DFT results

At the r²SCAN level, CdInGaS4 [Ama2] shows a conduction-band effective mass of 0.23 m₀.
According to r²SCAN, a film, in (100) orientation, of WMoSi4 (~9 Å slab cut parallel to the {110} planes of the tetragonal parent structure) has a work function Φ of 4.26 eV.
According to mBJ, a neutral Nb monovacancy (V_Nb) in Li2TaNbO6 [R3] (supercell of 40 atoms) has a computed gap between the highest occupied and lowest unoccupied levels of 0.000 eV.
At the PBE+D4 level, AlInPAs [I212121] (remark: doubtful: it includes the strain energy of another functional's geometry) shows a ΔH_mix relative to In2PAs (P-4m2) and Al2PAs (P-4m2) of -1.482 meV per atom.
At the MACE-MPA-0 (machine-learned potential) level, InGaAl2Sb4(010) [Cm] (4.4 Å thick layer) shows a surface formation energy of 0.40 J m-2.
According to PBEsol, S substituting for Br (S_Br) in Sr2BN2Br [R-3m] (1/4 substitution) has an a-axis length of 4.078 angstrom, a c-axis lattice parameter of 26.16 angstrom, an average distance from the dopant site to its 6 nearest neighbors of 3.077 angstrom and a relative change in volume per atom of -1.413 %.
According to LDA, TaO2F [P42/mmc] has a computed band gap of 1.98 eV. Experimentally, TaO2F (perovskite-type with empty A site, Pm-3m) has a band gap of 4.1 eV (powder, diffuse reflectance).
At the PBEsol level, AlNO4(100) [P21] (11.6 Å thick layer) shows an avg. NN distance rNN of 1.421 angstrom, a film thickness t from the outermost nuclear positions of 10.26 angstrom and a minimum interatomic distance of 1.238 angstrom.
According to PBE, Pb substituting for Al (Pb_Al) in AlBN2 [P-4m2] (1/8 substitution) (remark: doubtful: it includes the strain energy of another functional's geometry) has a substitution energy E_sub of 9.07 eV.
According to RPBE, Cd2SSe [R3m] (biaxially strained by +0.5% in the (0001) plane ({111} in cubic notation)) has a computed widest gap in the density of states around EF of 0.893 eV and a computed gap between the highest occupied and lowest unoccupied levels of 0.893 eV.
At the LDA level, Mg2SnSiN4(100) [I-4] (4.7 Å thick layer) shows a computed smallest direct gap of 0.766 eV.
According to r2SCAN+D3(BJ), a neutral Sr monovacancy (V_Sr) in SrN2 [I4/mmm] (N-rich limit, 24-atom supercell) (remark: doubtful: it includes the strain energy of another functional's geometry) has an energy of formation of 1.08 eV.
At the PBE level, a neutral N vacancy (next to 4 Sc and 2 Ti) in ScTiN2 [Pmmn] (32-atom cell, from the pure elements) shows an energy of formation of 3.21 eV.
According to PBEsol, La4Pb3 [I-43d] has a mean density of states in a window of roughly ±0.4 eV centred on EF of 0.691 states/eV per atom.
According to PBE, the (010) surface of NbW3Ti2C6 [C2/m] (4.6 Å film) has a mean density of states in a window of roughly ±0.2 eV centred on EF of 0.511 states/eV per atom.
At the r²SCAN level, Ge substituting for P (Ge_P) (site 1 of 2) in LaYP2O8 [I-4m2] (16.7% Ge-doped) shows an a-axis length of 7.097 angstrom, a c-axis lattice parameter of 6.243 angstrom, an average distance from the dopant site to its 4 nearest neighbors of 1.743 angstrom and a relative change in volume per atom of 2.017 %.
At the PBEsol level, Sr3ZrTi2O9 [P-3m1] shows an average volume per atom of 12.6 Å^3/atom.
At the PBEsol level, GdYN2 [P4/mmm] shows an E_form of -1.82 eV atom⁻¹.
According to PBE, TiZr2N3 [P-3m1] has an E_form of -1.72 eV atom⁻¹.
At the PBEsol level, a film, in (10-10) orientation, of TaMoN2 (≈8 Å thick, N → As substitution at the outermost N sites) shows a mean density of states in a window of roughly ±0.2 eV centred on EF of 0.565 states/eV per atom.
According to PBE+D3(BJ), a sheet of TiS2 [P-3m1] (3 layers) has a cleaving energy of 0.57 J m-2.
According to PBEsol, Sb substituting for Nb (Sb_Nb) (site 1 of 2) in TaNb3Se8 [P2/m] (1/6 substitution) has a mean density of states in a window of roughly ±0.4 eV centred on EF of 0.537 states/eV per atom.
According to HSE06@PBE, InGaS2 [Pmn21] has a computed band gap of 2.08 eV.
At the PBE+rVV10L level, NaLaO2(110) [I41/amd] (8.5 Å thick layer) shows an EA of 1.82 eV.
According to rev-vdW-DF2, a two-dimensional (2D) nanosheet of SnSb2Te4 [R-3m] (1 layer thick) has an ionization potential (IP) of 5.08 eV.
According to LDA, NbWS2Te2 [P-6m2] has a mean density of states in a window of roughly ±0.4 eV centred on EF of 0.514 states/eV per atom.
At the PBE level, rock-salt YS(001) [Fm-3m] (16.6 Å thick layer) shows a computed band gap of 0.00 eV. As measured, bulk YS (Fm-3m) has a band gap of 0 eV (a metal, no gap).
According to WC, TiAl(10-10) [P-3m1] (5.1 Å thick layer) (remark: doubtful: it includes the strain energy of another functional's geometry) has a surface formation energy of 1.56 J m-2.
According to rev-vdW-DF2, a neutral Se monovacancy (V_Se) (site 1 of 2) in W2SeTe3 [Pm] (pure-element reservoirs, 24-atom supercell) (remark: doubtful: it includes the strain energy of another functional's geometry) has an energy of formation of 3.46 eV.
According to PBE+D3, BeO(001) [P42/mnm] (6.7 Å thick layer) has an EA of 1.60 eV. Experiment gives BeO (P63mc) an electron affinity of 1.5 eV.
At the r²SCAN level, Zn substituting for In (Zn_In) (6-fold site) in AgIn5S8 [F-43m] (20% Zn-doped) shows a mean density of states in a window of roughly ±0.4 eV centred on EF of 0.311 states/eV per atom.
According to LDA, Al2InGaO6 [P-3m1] has an a-axis length of 3.139 angstrom, a c-axis lattice parameter of 11.73 angstrom, a calculated density of 5.549 g/cm³, an avg. NN distance rNN of 1.900 angstrom and a minimum interatomic distance of 1.812 angstrom.